* cubic SZO (No. 221): WC theoretical band gap 3.2 eV
* chalcopyrite CuInSe2 (I-42d): PET-OMAD-S (machine-learned potential) volume 24 Å³ per atom; vs experiment: volume 24.26 Å³/atom (diffraction)
* C$_{2}$TaTi (No. 123): PET-OMAD-S (machine-learned potential) formation energy -0.9 eV per atom
* Na$_{2}$NbO$_{6}$Ta (No. 146), +2% (0001) biaxial strain, out-of-plane dimension fixed: r2SCAN meta-GGA mean distance to the nearest neighbour 2.030 Å, shortest distance from Na to its first shell of neighbours 2.493 Å, longest distance from Na to its first shell of neighbours 2.578 Å
* HgPb$_{2}$SnTe$_{4}$ (No. 139): MACE-MPA-0 (machine-learned potential) highest zone-centre vibration of the computed cell 102.8 cm⁻¹, energy relative to the P4mm order 1.410 meV/atom
* Ba$_{2}$InTaO$_{6}$ (barium indium tantalate) (No. 123): TPSS formation energy -2.7 eV per atom
* GeIn$_{2}$O$_{7}$Si (No. 8), +3% (001) biaxial strain, out-of-plane dimension fixed: r2SCAN meta-GGA energy relative to the unstrained cell 20.82 meV/atom, mean in-plane stress, positive in tension 8.943 GPa
* BrClCs$_{2}$ (No. 123), (001)-plane biaxial strain: +3%: HSE06 hybrid DFT theoretical band gap 5.8 eV
* BAs (boron arsenide) (No. 194), (0001)-plane biaxial strain: -1.5%: GFN1-xTB (tight binding) lowest optical phonon at the zone centre (negative if imaginary) -238.2 cm⁻¹
* Ga$_{2}$InP$_{3}$ (No. 8), ε_[100] = +1.5%, uniaxial: DFT-LDA hole mass (harmonic mean over directions) 0.211 m_e, energy relative to the unstrained cell 1.730 meV/atom, uniaxial stress, positive in tension 1.766 GPa
* O$_{6}$Sr$_{2}$TiZr (No. 87), (100)-plane biaxial strain: -0.75%: DFT (PBE) theoretical band gap 2.7 eV
* Hf$_{2}$N$_{4}$NbTi (No. 31), (001)-plane biaxial strain: +1%: DFT (PBE) theoretical band gap 0.0 eV
* Al$_{2}$LaLuO$_{6}$ (No. 123), under 4.5 GPa: HSE06@PBE theoretical smallest direct gap 5.460 eV
* chalcopyrite ZnSnAs2 (I-42d), at 3 GPa: PET-OMat-S (machine-learned potential) (remark: without LO-TO splitting) highest zone-center phonon 246 cm⁻¹
* ScSn2TaO6 (Amm2): DFT (PBEsol) hole mass (harmonic mean over directions) 0.546 m_e
* HgMg3S2Se2 (Cmm2): DFT (PBEsol) (remark: doubtful) hole mass (harmonic mean over directions) 0.414 m_e